First-principles data

DFT (LDA) predicts that tetragonal Rb2ZnCl2Br2 (I4/mmm) (remark: without LO-TO splitting) has a highest Γ-point phonon frequency of 236 1/cm.
DFT-PBEsol predicts that triclinic In2AlGaSe4 (P1) has a volume per atom of 25.8 Å³ per atom.
HSE06+D3 gives cubic krypton (Kr) (Fm-3m) a volume per atom of 55.6 Å³ per atom.
DFT-PBEsol predicts that MgPtGa (P63/mmc) has a volume per atom of 16.0 Å³ per atom.
WC gives hexagonal YbAu2 (P6/mmm) a N(E) within ~0.2 eV of EF of 1.397 states/eV per atom and an average Fermi velocity of 2.008 10⁵ m/s.
DFT-r2SCAN gives Li4Nb4SO7 (Cm) (+0.75% biaxial strain in the (001) plane) a length of lattice vector a of 22.60 Å, a b lattice parameter of 2.982 Å, a c-axis lattice parameter of 5.103 Å, a crystal density of 5.367 g/cm³, a nearest-neighbor distance averaged over all atoms of 2.105 Å and a shortest bond length from Nb to its first coordination sphere of 2.106 Å.
rVV10 gives C9H8BrNO (P-1) a calculated minimum direct energy gap of 2.749 eV.
PBEsol+D3(BJ)-ATM+SOC gives cubic Cs2PoBr6 (Fm-3m) a volume per atom of 34.1 Å³ per atom. Experiment gives Cs2PoBr6 (Fm-3m) a volume of 36.87 Å³/atom (diffraction).